Simulation summary

Experimentally, CeSi (Pnma) has a saturation moment per atom of 0.875 μB (orthorhombic FeB-type, single crystal). According to r2SCAN, CeSi (Pnma) (remark: the magnetic order is undecided) has a largest atomic moment of 1.05 μB, a magnetisation of 0.00 T, a size of the spin polarisation at Fermi level of 0.0 % and a lead of parallel spins over the best other order of -2 meV per magnetic atom. According to r²SCAN+U, RbCuCrF6 (I-4m2, tetragonal) has a largest atomic moment of 2.42 μB, a magnetisation of 0.00 T and a lead of parallel spins over the best other order of -1.5 meV per magnetic atom.